Calculated properties

Task: estimate the hybrid DFT (HSE06) result for SnSiC2 (space group P63mc) (sheared by +4.5% between the [1-100] and [0001] axes).
Answer: computed band-gap energy 1.88 eV

Task: estimate the hybrid DFT (HSE06) result for a sheet of CdZnBr4.
Answer: conduction band minimum below the vacuum level 3.46 eV

Q: What does vdW-DF-C09 give for HfZrO3Se (space group Pmm2) (remark: doubtful)?
A: The direction-averaged hole mass m_h (harmonic mean) is 0.929 m_e.

Q: What does DFT-PBEsol give for BaPb3Al2Ta2O12 (space group I4mm)?
A: The mean atomic volume is 12.3 Å³ per atom.

Q: What does PBE+D4 give for Mg2TlAlI8 (space group Cmmm)?
A: The CBM effective mass is 0.47 m_e.

Q: What does DFT-PBE give for Ta2GeTe (space group Imm2) (ε_biax = +1.5% in the (010) plane)?
A: The mean atomic volume is 20.1 Å³ per atom.

Task: estimate the DFT (r2SCAN) result for CdMnSeTe (space group Cm).
Answer: CBM effective mass 0.17 m_e

Task: estimate the DFT-PBE result for KRbAu2 (space group Fm-3m) (-2.4% biaxial strain in the (001) plane).
Answer: density 6.382 g/cc, average nearest-neighbor distance 3.527 angstrom, shortest K–X distance (X in the first shell) 3.527 angstrom, distance from potassium to the furthest atom in its first coordination sphere 3.527 angstrom and strain perpendicular to the (001) plane 1.785 %

Task: estimate the PBE+U result for K2VOF5 (space group C2/c).
Answer: lattice constant a 8.557 angstrom, unit-cell edge length b 8.849 angstrom, lattice parameter c 8.307 angstrom and β (conventional cell) 90.60 °

Q: What does DFT (LDA) give for Ga2NP (space group P3m1) (at 1.5 GPa)?
A: The lattice constant a is 3.461 angstrom, the lattice parameter c is 17.26 angstrom, the density is 5.132 g/cc and the average nearest-neighbor distance is 2.053 angstrom.

Experimentally, unstrained SiC (8-layer polytype, P63mc) has a volume of 10.34 Å³/atom (diffraction).
Task: estimate the DFT-PBE result for 8H-SiC (space group P63mc) (+1.6% biaxial strain in the (0001) plane).
Answer: mean atomic volume 10.9 Å³ per atom

Q: What does DFT-PBEsol give for CuAlSe2 (space group R-3m) (remark: doubtful)?
A: The direction-averaged hole mass m_h (harmonic mean) is 0.555 m_e.

Q: What does optB88-vdW give for InAlPSb (space group Pmm2) (+2.25% [100] uniaxial strain, lateral dimensions fixed)?
A: The energy difference ΔE with respect to the unstrained lattice is 4.280 meV atom⁻¹ and the uniaxial stress (tension positive) is 2.091 GPa.

Task: estimate the DFT-PBEsol result for Ru5CuAl6 (space group Cmmm).
Answer: E_f -0.62 eV per atom

Q: What does optB86b-vdW give for a sheet of In3Se2S (under an in-plane biaxial strain of +0.5%) (remark: doubtful)?
A: The ionization potential is 6.22 eV.

Q: What does DFT-PBE give for FeSi-type RuSi (space group P213) (remark: without LO-TO splitting)?
A: The top zone-centre optical mode is 433 cm-1.